DFT results

PET-OMat-S (machine-learned potential) predicts that MoSn2Se6 (C2/m) (remark: not the ground state; doubtful: it includes the strain energy of another functional's geometry) has a ΔEf of -0.30 eV/atom. HSEsol gives ordered Sn0.25Ge0.125Si0.625 (No. 8) (remark: doubtful: the step to a band edge, which was taken from another method's bands, may not hold here) a calculated Eg of 0.18 eV. PBE+U gives Fe2Mn2O7 (No. 43) a lattice constant a of 8.958 Å, a cell length b of 19.28 Å and a c lattice constant of 6.649 Å. PBE predicts that Ba2AsTaS6 (No. 148) has a volume per atom of 24.2 Å3/atom. HSE06@PBE gives Zn3SeTe2 (No. 156) a calculated Eg of 1.32 eV. PBE gives ordered AlP0.25As0.75 (No. 121) a CBM effective mass of 0.31 mₑ. PBEsol predicts that K2HgAs (P63/mmc) (+2% biaxial strain in the (10-10) plane, other dimensions held) has a calculated Eg of 0.00 eV. r2SCAN gives HfGe4SiN8 (No. 160) (under biaxial strain of +0.8% in the (10-10) plane) a strain energy per atom of 1.716 meV per atom and a mean in-plane stress σ∥ (positive = tensile) of 3.683 GPa. RPBE predicts that ordered AlAs0.5Sb0.5 (No. 160) (under biaxial strain of +1% in the (11-20) plane) has a calculated lowest direct bandgap of 0.328 eV. SevenNet-0 (machine-learned potential) predicts that BaSrHf2O6 (P4/mmm) has a ΔEf of -3.41 eV/atom. r2SCAN predicts that wurtzite H4NF (+1% equibiaxial strain in (0001), other strain components zero) (remark: doubtful) has a directional harmonic mean hole mass ⟨1/mh*⟩⁻¹ of 7.708 mₑ. PBE gives SrCaRu2O6 (No. 121) a net spin moment of 0.38 μ_B/atom. Experiment gives unstrained Cd0.5Zn0.5Se (alloy, F-43m) a band gap of 2.1 eV (experimental value quoted from Adachi's 2009 compilation). PW91 gives ordered Cd0.5Zn0.5Se (No. 160) (under biaxial strain of +4.5% in the (0001) plane) a calculated lowest direct bandgap of 0.639 eV. PET-OMAD-S+D3(BJ) (machine-learned potential) gives NaAlSi2N4 (I-4) an elastic stiffness constant C44 of 125.9 GPa, a Poisson's ratio (Hill) of 0.322, a vL (polycrystal) of 9.429 km/s, a S-wave velocity of the polycrystalline material of 4.835 km/s and a ΘD (elastic) of 742.9 K. PBE predicts that MoWTe4 (P-6m2) has a calculated Eg of 0.85 eV. PBEsol gives RbAu4In2 (I4/mcm) (+1.6% uniaxial strain along [001]) (remark: doubtful) a mean density of states in a window of roughly ±0.4 eV centred on EF of 0.359 states/eV per atom and a strain energy per atom of 1.261 meV per atom.